| compound | symmetry | method | result | lab value |
|---|---|---|---|---|
| Hf1 N2 Zr1 | Pmma | PET-OMAD-S (machine-learned potential) | shear modulus (Hill average) 148.3 GPa; Young's modulus (Hill average) 367.9 GPa; Poisson's ratio (Hill average) 0.240; longitudinal speed of sound in a polycrystal 6.360 km/s; transverse speed of sound in a polycrystal 3.720 km/s; elastic Debye temperature 543.6 K | - |
| Nb1 Ni3 | P63/mmc | DFT-PBEsol | volume 11.9 Å³/atom | Nb1 Ni3 (Pmmn): volume = 12.44 Å³/atom (diffraction) |
| Ag1 Cs2 Cu3 K2 | Pmm2 | HSEsol+SOC | volume 37.2 Å³/atom | - |
| C1 Cr1 V1 | P3m1 | DFT-PBEsol | elastic Debye temperature 760.9 K | - |
| Br4 In2 Na1 Rb1 | P2/m | DFT-HSE06 | mean electron effective mass 0.42 m_e | - |
| V2Si | I4/mcm | SevenNet-l3i5 (machine-learned potential) | lowest optical phonon at the zone centre (negative if imaginary) 132.9 cm⁻¹ | - |
| Zr5Zn | P4/mmm | DFT-PBEsol | bulk modulus 100 GPa | - |
| La1 Ti2 Zn1 | P4/mmm | MS-PBEl | volume 20.1 Å³/atom | - |